Computed values

CoCu2Al3 (P-3m1), with the lattice vectors of PtCu2Al3 by vdW-DF-C09 -> calculated band gap 0.00 eV
In4GaP5 (I-4) by PBEsol -> elastic constant C13 54.37 GPa, elastic constant C33 101.5 GPa, elastic constant C44 46.93 GPa, Poisson's ratio (Hill average) 0.283, Vickers hardness (empirical estimate) 5.361 GPa, longitudinal speed of sound in a polycrystal 5.002 km/s
beta-AgGaO2, (100) in-plane biaxial strain of +1% by PBEsol -> volume 13.5 Å³/atom [measured: unstrained AgGaO2 (Pna21): volume = 13.59 Å³/atom (293 K, diffraction)]
W2MoS2Se2Te2 (P3m1), +1.5% biaxial strain in the (0001) plane by HLE17 -> reflectance at 589 nm 41.11 %, refractive index at 589 nm 4.317, extinction coefficient at 589 nm 1.025, refractive index at 193 nm 1.538, extinction coefficient at 193 nm 1.949